DFT results

Compound & Space group & Case & Theory & Remark & Result & measured \\
\hline
GaVO4 & P2/c & - & r2SCAN & - & volume 9.6 Å³/atom & - \\
SrAl$_2$As$_2$O$_7$ & R32, rhombohedral & - & HSE06 & - & calculated band gap 5.62 eV & - \\
CuZn$_3$InS$_5$ & P1, triclinic & - & r2SCAN & - & volume 20.2 Å³/atom & - \\
Mg$_2$CoCr$_3$S$_8$ & R$\bar{3}$m, rhombohedral & (01$\bar{1}$2) surface & r2SCAN & may be polar & surface energy 0.86 J/m2 & - \\
beta-NaFeO$_2$ & - & - & r2SCAN+U & - & calculated band gap 3.57 eV & - \\
ilmenite-type CuVO$_3$ & R$\bar{3}$, rhombohedral & - & r2SCAN & - & formation energy -1.93 eV/atom & - \\
ferrocolumbite (FeNb$_2$O$_6$) & - & - & r2SCAN+U & the magnetic order is undecided & magnetic moment 0.00 μB/atom & - \\
Ni$_3$Fe$_2$(SeO$_3$)$_6$·2H$_2$O & P$\bar{1}$, triclinic & - & r2SCAN+U+rVV10 & - & shear modulus 33 GPa; Young's modulus 81 GPa & - \\
Te2O5 & P21 & - & r2SCAN+rVV10 & - & volume 13.8 Å³/atom & volume 13.85 Å³/atom (diffraction) \\
chalcopyrite ZnSnAs$_2$ & - & (001) surface & r2SCAN+rVV10 & - & surface energy 0.88 J/m2 & - \\
Ag$_2$ZrTeO$_6$ & R$\bar{3}$, rhombohedral & - & HSE06 & - & shear modulus of the softest plane and direction 64.0 GPa; minimum thermal conductivity 1.352 W/(m K) & - \\
LiBeAs & P4/nmm & - & r2SCAN & - & formation energy -0.58 eV/atom & - \\
Sc$_2$IrIn$_8$ & P4/mmm, tetragonal & - & r2SCAN & - & density 8.15 g/cm³; energy above competing phases -1 meV/atom; cohesive energy 3.52 eV/atom; states at Fermi level 0.37 per eV per atom & - \\
rutile TiO2 & P42/mnm & - & r2SCAN & - & density 4.25 g/cm³; energy above competing phases 14 meV/atom; cohesive energy 6.77 eV/atom & density 4.17 g/cm³ (rutile), cohesive energy 6.6 eV per atom (rutile) \\
Ge$_5$Te$_6$ & R$\bar{3}$m, rhombohedral & - & r2SCAN+D4 & - & formation energy -0.03 eV/atom & - \\
Ni$_5$GaAs & P4/mmm, tetragonal & (001) surface, no spin & r2SCAN & - & work function 5.22 eV & - \\
NbSiO4 & I41/amd & - & r2SCAN & - & largest atomic moment 0.54 μB; magnetisation 0.00 T; lead of parallel spins over the best other order -13 meV per magnetic atom & - \\
V3Te2 & I4/mmm & - & r2SCAN & the magnetic order is undecided & magnetic moment 0.32 μB/atom & - \\
B1 CaS & - & - & derived from diffusion Monte Carlo on cohesion (with LDA's fixed nodes) and from the RPA on formation and cohesion (on r2SCAN's orbitals) & - & shortfall of the RPA's cohesive energy 0.24 eV per atom & - \\
CsYMnSe$_3$ & Cmcm, orthorhombic & (130) surface & r2SCAN & - & surface energy 0.36 J/m2 & - \\
Sc2SnSb & R-3m & - & r2SCAN & - & ratio of the density of states at the Fermi level to its mean on the emptier side 1; mean density of states on the emptier side 0.45 per eV per atom & - \\
beta-Li3TaO4 & C2/c & - & r2SCAN & - & bulk modulus 102 GPa & - \\
ZrTi$_2$N & C2/m, monoclinic & - & the RPA on formation and cohesion (on r2SCAN's orbitals) & - & cohesive energy by the RPA 5.91 eV per atom & - \\
MnIr$_2$ & Cmcm, orthorhombic & - & r2SCAN & - & volume 13.8 Å³/atom & - \\